Calculated properties

tetragonal Sr₂OPo in P4/nmm / r²SCAN / elastic constant C13: 14.32 GPa / elastic constant C33: 82.25 GPa / elastic constant C44: 15.67 GPa / νH: 0.293
Hf2SnS5Se in P3m1, +3% biaxial strain in the (0001) plane / rev-vdW-DF2 / harmonic average of the effective mass of holes over crystal directions: 0.389 m0 / mean in-plane stress (negative in compression): 4.168 GPa
SrZrO3 in Pnma, +2% biaxial strain in the (100) plane / PBE0 / calculated band gap: 5.87 eV
triclinic C₁₆H₄Cl₄N₄ in P-1 / HSE06+D3(BJ) / calculated band gap: 2.28 eV
NiCu4 in I4/mmm / GGA-PBEsol / E_f: 0.01 eV/atom
triclinic Cu₃AgNb₄O₁₂ in P1, under 7.5 GPa / TASK / calculated Eg^dir: 0.964 eV
monoclinic Mg₂ZnCdO₄ in C2/m / GGA-PBEsol / wavenumber of the lowest-lying optical phonon at the Brillouin zone centre (negative if imaginary): 115.0 1/cm / E_onset (α = 10 μm⁻¹): 3.216 eV / reflectivity at 589 nm: 14.84 % / real part of the complex refractive index at 589 nm: 2.253 / imaginary refractive index (589 nm): 0.002 / real part of the complex refractive index at 193 nm: 2.047
rhombohedral NaScS₂ in R-3m, ε = +3% along [11-20], all other strain components zero / HSE06 / calculated band gap: 2.72 eV
trigonal BiSbSe₂Te in P3m1, cell parameters taken from InSbSe₂Te / evGW0@r2SCAN / calculated Eg^dir: 0.716 eV; vs expt.: unstrained BiSbSe2Te (alloy, R-3m): band gap = 0.16 eV (300 K, onset of infrared transmittance)
BeCd2SeTe2 in Imm2 / GGA-PBEsol / E_f: -0.40 eV/atom
orthorhombic NaZn₂AlSe₄ in Ama2 / LDA (remark: doubtful: it includes the strain energy of another functional's geometry) / E_f: -0.73 eV/atom
LiCuAl2Se2S2 in C2 / PET-OMAD-S+D3(BJ) (machine-learned potential) / E_f: -0.94 eV/atom